DFT results

BaPtGe in No. 198, -2% (001) biaxial strain; PBEsol; cell volume per atom: 25.1 Å3/atom; vs experiment: unstrained BaPtGe (P213): volume 25.59 Å³/atom (diffraction)
ordered Mg$_{0.2}$Hg$_{0.4}$Zn$_{0.4}$Te in No. 160, R3m ordering, 29% unlike pairs; PBEsol; cell volume per atom: 31.7 Å3/atom
MgHfTiAg in No. 99; PBEsol; cell volume per atom: 18.8 Å3/atom
ordered Cd$_{0.875}$Zn$_{0.125}$Se$_{0.125}$Te$_{0.875}$ in No. 160, -2% (0001) biaxial strain; r2SCAN; cell volume per atom: 32.8 Å3/atom
ordered Ba$_2$Al$_{0.5}$In$_{0.5}$SnBi in No. 6; PBEsol; cell volume per atom: 36.5 Å3/atom
wurtzite MnTe in P63mc, -2% biaxial strain in the (10-10) plane; SevenNet-0 (machine-learned potential) (remark: not the ground state); cell volume per atom: 32.1 Å3/atom; vs experiment: unstrained MnTe (P63/mmc): volume 25.20 Å³/atom (diffraction)
ordered Mg$_{0.5}$Zn$_{0.5}$Pt$_3$ in No. 225, -2.4% (111) biaxial strain; PET-OMAD-S (machine-learned potential); cell volume per atom: 14.3 Å3/atom
V$_3$Cr$_3$Sb$_2$ in No. 155, pressurized to 20 GPa; PET-MAD-S 1.6 (machine-learned potential); cell volume per atom: 12.8 Å3/atom
CoCu2 in P-3m1, +3% biaxial strain in the (0001) plane; PBEsol; cell volume per atom: 11.4 Å3/atom
monoclinic barium bismuth oxide in No. 12; LDA; cell volume per atom: 16.3 Å3/atom; vs experiment: volume 16.35 Å³/atom (diffraction)
SiSb in No. 160; rVV10; cell volume per atom: 29.1 Å3/atom
antimony(V) chloride in No. 194, pressurized to 0.5 GPa; r²SCAN+D4; cell volume per atom: 29.8 Å3/atom; vs experiment: SbCl5 (P63/mmc) at ambient pressure: volume 32.43 Å³/atom (diffraction)
Nb2MoNi in Fm-3m; SOGGA11; cell volume per atom: 15.8 Å3/atom
C12H4N2Se2 in P-1; r²SCAN+D3(BJ); cell volume per atom: 12.8 Å3/atom
dibismuth tritelluride in No. 43, -1% (100) biaxial strain; PET-OMat-S (machine-learned potential) (remark: doubtful: it relaxed to a cell whose proportions differ from the given one's by over 8%); cell volume per atom: 38.5 Å3/atom; vs experiment: unstrained Bi2Te3 (R-3m): volume 33.87 Å³/atom (diffraction)
In$_6$TeSe$_2$S$_3$ in No. 156, -1% [11$\bar{2}$0] uniaxial strain; rev-vdW-DF2; cell volume per atom: 29.0 Å3/atom